Simulation summary

When the (100) surface of Ru2GeSi in P21 (4.8 Å film) is calculated with PET-MAD-S 1.6+D3(BJ) (machine-learned potential), the specific surface energy is 2.3 J m-2.

We ran PBE on MoW2 in P-3m1 and found that its DOS within ~0.4 eV of E_F is 0.531 states/eV per atom.

When Cs3RbPd2Bi2As2 in Amm2 is calculated with PBE, the atomic volume is 39 A^3/atom.

We ran r2SCAN on AsHgK(11-20) surface in P6_3/mmc (d_slab = 6.8 Å) and found that its ⟨d_NN⟩ is 2.807 angstrom, its film thickness measured between the outermost atomic centers is 5.013 angstrom and its closest atom–atom distance is 2.511 angstrom.

When Pb6S7Sn in R-3m is calculated with AM05 (remark: doubtful: it includes the strain energy of another functional's geometry), the E_form is -0.5 eV atom⁻¹.

We ran RPBE on PbTe(110) surface in Fm-3m (d_slab = 9.0 Å) and found that its electron affinity χ is 3.4 eV. Experimentally, PbTe (Fm-3m) has an electron affinity of 4.6 eV (photoemission).

When a neutral O vacancy (site 4 of 4) in MgZn5O6 in R3 (24-atom cell, from the pure elements) is calculated with PBE+D3(BJ) (remark: doubtful: it includes the strain energy of another functional's geometry), the formation enthalpy is 4.1 eV.

We ran PBE+D3(BJ) on In at the Mg position in ordered Mg0.5Zn0.5Cl2 in C2/m (biaxial strain: +1.6%, strain plane: (100) ({0001} in the hexagonal basis), doping level: 1 in 6) and found that its substitution energy E_sub is 3.6 eV.

When As substituting for Si (site 2 of 3) in Pt4GeSi3 in Pm (1 in 12) is calculated with LDA, the DOS within ~0.4 eV of E_F is 0.283 states/eV per atom.

When a neutral interstitial N atom in Al8TaTi3 in Cm (cell size N_atoms = 24) is calculated with PBE, the DOS within ~0.4 eV of E_F is 0.464 states/eV per atom.

We ran LDA on NbRu2Ti(110) surface in P4/mmm (d_slab = 8.7 Å) and found that its workfunction is 4.3 eV.

When PbSSnTe in R3m is calculated with PBEsol, the lowest optical phonon frequency at Γ (imaginary shown as negative) is 35.32 cm^-1.

We ran r2SCAN on WTe2 in Pmn21 and found that its DOS within ~0.4 eV of E_F is 0.224 states/eV per atom.

We ran PBE0@PBE on a 2D sheet of SeTeW in R3m (1L) and found that its calculated energy gap is 2.6 eV.

When Mn(001) surface in Fm-3m (d_slab = 7.0 Å) is calculated with LDA (remark: doubtful), the workfunction is 4.9 eV. In experiments on Mn (I-43m), the work function is 3.8 eV (photoelectric).

When ordered Hf0.25Zr0.75O2 in I-42m is calculated with WC, the calculated largest eigenvalue gap in the neighborhood of the Fermi level is 3.952 eV and the calculated ε(lowest unoccupied) − ε(highest occupied) is 3.952 eV.